Calculated properties

* hexagonal ScTlS₂ (space group P6₃/mmc, No. 194), biaxial ε∥ = -1%, (101̄0) plane: LDA ΔE vs. the undeformed cell 1.778 meV atom⁻¹, avg. in-plane stress (+ = tension) -1.340 GPa
* Heusler MnCo₂Si, at 7.5 GPa: PBEsol a-axis lattice constant 5.507 angstrom, density 7.990 g/cm^3, average nearest-neighbor distance 2.385 angstrom, distance from manganese to the closest atom in its first coordination shell 2.385 angstrom, distance from manganese to the furthest atom in its first coordination sphere 2.385 angstrom, volumetric strain -2.827 %; vs lab value: MnCo2Si (Fm-3m) at ambient pressure: a = 5.65 Å (polycrystal, X-ray diffraction)